{"formula": "LaY2Fe4Ni5", "sg": "C2", "xc": "MACE-MPA-0 (machine-learned potential)", "volume per atom [Å³/atom]": 15.4}
{"formula": "SrPo", "sg": "Fm-3m", "xc": "rev-vdW-DF2", "volume per atom [Å³/atom]": 40.2, "experiment": "volume = 39.23 Å³/atom (diffraction)"}
{"formula": "Ba4N2BrI", "sg": "C2/m", "xc": "DFT-PBEsol", "remark": "doubtful: it relaxed to a cell whose proportions differ from the given one's by over 8%", "volume per atom [Å³/atom]": 29.3}
{"formula": "Li2HgBr4", "sg": "I-4", "xc": "PBEsol0", "volume per atom [Å³/atom]": 28.2}
{"formula": "Sc6CuSe2", "sg": "P-62m", "xc": "DFT (r2SCAN)", "volume per atom [Å³/atom]": 19.8}
{"formula": "Ti5AlSb2", "sg": "I4/mcm", "xc": "DFT (r2SCAN)", "volume per atom [Å³/atom]": 17.8}
{"formula": "ZrSnO4", "sg": "I41/a", "xc": "MACE-MPA-0 (machine-learned potential)", "volume per atom [Å³/atom]": 11.9}
{"formula": "NiPt3Si8", "sg": "Pm-3m", "xc": "DFT (r2SCAN)", "volume per atom [Å³/atom]": 15.3}
{"formula": "Y8O5N", "sg": "C222", "xc": "MACE-MPA-0 (machine-learned potential)", "volume per atom [Å³/atom]": 16.6}
{"formula": "V2CoRu", "sg": "P4/mmm", "xc": "PET-OMat-S (machine-learned potential)", "volume per atom [Å³/atom]": 12.9}
{"formula": "Sc2Zr2Ag", "sg": "I4/mmm", "xc": "SevenNet-l3i5 (machine-learned potential)", "volume per atom [Å³/atom]": 22.4}
{"formula": "La5Ga2", "sg": "Ibam", "xc": "MACE-MPA-0 (machine-learned potential)", "volume per atom [Å³/atom]": 30.3}